| Compound | Symmetry | System | Method | Remark | Result | experiment |
|---|---|---|---|---|---|---|
| BaBiO3 | Fm-3m | - | MACE-MPA-0 (machine-learned potential) | - | mean atomic volume 17 A^3/atom | BaBiO3 (C2/m): volume 16.51 Å³/atom (diffraction) |
| V₂NiMnO₇ | C2, monoclinic | -4.5% uniaxial deformation along [001], cell otherwise fixed | DFT (r2SCAN) | not the ground state | largest atomic spin magnetic moment 4.084 μ_B; uniaxial stress σ (positive in tension) -9.856 GPa | - |
| LuCoGa5 | P4/mmm | - | PBEsol+DMFT | - | long-time d-shell moment in the paramagnet (maximum over sites) 0.069 μ_B; max. d-shell μ_inst 1.350 μ_B; quasiparticle mass enhancement 1.101 | - |
| ordered Ga₂.₅Al₀.₅N₂P | R3, rhombohedral | - | PET-OMAD-S (machine-learned potential) | - | mean atomic volume 14 A^3/atom | - |